{"formula": "AlRu7", "sg": "P2/m", "xc": "r2SCAN", "computed band gap E_g [eV]": 0.00}
{"formula": "C3H12AlN", "sg": "R3m", "case": "on the lattice of C3H12GaN", "xc": "MS-PBEl", "computed band gap E_g [eV]": 6.04}
{"formula": "Ga₆Ca₂SiGe", "sg": "Amm2", "xc": "HSE06", "computed band gap E_g [eV]": 0.00}
{"formula": "Ni₂VTe₆", "sg": "C2/m", "case": "at 3 GPa", "xc": "rVV10", "computed band gap E_g [eV]": 0.00}
{"formula": "Nb₂SbO₇F", "sg": "Cmmm", "xc": "mBJ", "computed band gap E_g [eV]": 2.72}
{"formula": "C₄H₂N₁₀O₇", "sg": "Pc", "case": "at 1.5 GPa", "xc": "HSE06+D3(BJ)", "remark": "doubtful: the cell isn't fully relaxed", "computed band gap E_g [eV]": 3.45}
{"formula": "α-cobalt", "sg": "P6₃/mmc", "case": "-2.4% uniaxial strain along [1-100]", "experiment": "unstrained Co (P63/mmc): band gap 0 eV (a metal, no gap)", "xc": "TM", "computed band gap E_g [eV]": 0.00}
{"formula": "cubic perovskite FeBaO₃", "xc": "r2SCAN+SOC", "computed band gap E_g [eV]": 0.00}
{"formula": "β-Ni₄Mo", "case": "+1.5% uniaxial strain along [110], other dimensions held", "experiment": "unstrained Ni4Mo (I4/m): band gap 0 eV (metallic, no gap)", "xc": "r2SCAN", "computed band gap E_g [eV]": 0.00}
{"formula": "Fe₂BaP₄O₁₄", "sg": "C2/c", "xc": "DD-r2SCANH", "remark": "not the ground state", "computed band gap E_g [eV]": 5.20}
{"formula": "HfS2I2", "sg": "P-1", "xc": "GLLB-SC", "computed band gap E_g [eV]": 2.48}
{"formula": "AlGeSb", "sg": "P3̄m1", "case": "on the lattice of GaGeSb", "xc": "HSE06", "computed band gap E_g [eV]": 0.00}
{"formula": "K2HgSiTe4", "sg": "I-42m", "case": "+1.5% uniaxial strain along [001]", "xc": "LDA (VWN)", "computed band gap E_g [eV]": 0.81}
{"formula": "Bi₂NiMn₆", "sg": "P6̄2m", "xc": "PBEsol", "remark": "not the ground state", "computed band gap E_g [eV]": 0.00}
{"formula": "Ag₃Ta", "sg": "P6̄m2", "xc": "PBEsol", "computed band gap E_g [eV]": 0.00}
{"formula": "Ca₂C₃", "sg": "Pnnm", "xc": "DD-PBE0", "computed band gap E_g [eV]": 2.54}
{"formula": "C₁₈H₁₂N₄", "sg": "P1̄", "xc": "AM05", "computed band gap E_g [eV]": 1.50}
{"formula": "PtTiO₄", "sg": "Cmmm", "xc": "HSE06+D3(BJ)", "remark": "doubtful", "computed band gap E_g [eV]": 1.35}
{"formula": "CI3F", "sg": "Pnma", "case": "at 4.5 GPa", "xc": "r2SCAN0", "computed band gap E_g [eV]": 3.43}
{"formula": "CdPb₃S₄", "sg": "Pmn2₁", "xc": "HSE06", "computed band gap E_g [eV]": 1.07}
{"formula": "pyrochlore Mo₂Y₂O₇", "case": "+1.6% uniaxial strain along [001], other dimensions held", "xc": "HSE06", "computed band gap E_g [eV]": 0.00}
{"formula": "Ba3LaCu4", "sg": "P4/mmm", "xc": "OFR2", "computed band gap E_g [eV]": 0.00}
{"formula": "Cu₄Zr₆ScY", "sg": "Amm2", "xc": "r2SCAN", "computed band gap E_g [eV]": 0.00}
{"formula": "SnRb₂H₅F", "sg": "I4mm", "xc": "SOGGA11-X", "computed band gap E_g [eV]": 4.45}
{"formula": "Zr4GaSi", "sg": "I422", "xc": "r2SCAN", "computed band gap E_g [eV]": 0.00}
{"formula": "Cu₂Y₂Cd", "sg": "P4/mbm", "case": "on the lattice of MgY2Cu2", "xc": "HSE06", "computed band gap E_g [eV]": 0.00}
{"formula": "HfK₂Cs₂S₄", "sg": "C222", "xc": "GW (G0W0@HSE06)", "computed band gap E_g [eV]": 4.70}
{"formula": "Al₂Ti₅W", "sg": "P4̄m2", "xc": "HSE06", "computed band gap E_g [eV]": 0.00}
{"formula": "iron", "sg": "Fm3̄m", "case": "+1.2% shear strain between [001] and [110]", "experiment": "unstrained Fe (Im-3m): band gap 0 eV (a metal, no gap)", "xc": "PBEsol+DMFT", "computed band gap E_g [eV]": 0.00}
{"formula": "Fe3Ge5Se2Te6", "sg": "Cm", "xc": "PBEsol", "computed band gap E_g [eV]": 0.00}
{"formula": "Nb₅LaK₂O₁₅", "sg": "P4/mbm", "case": "-3.6% biaxial strain in the (001) plane", "xc": "HSE06", "computed band gap E_g [eV]": 3.29}
{"formula": "TiZn₂Ag₄GeSe₈", "sg": "C2", "xc": "LC-ωPBE", "computed band gap E_g [eV]": 6.55}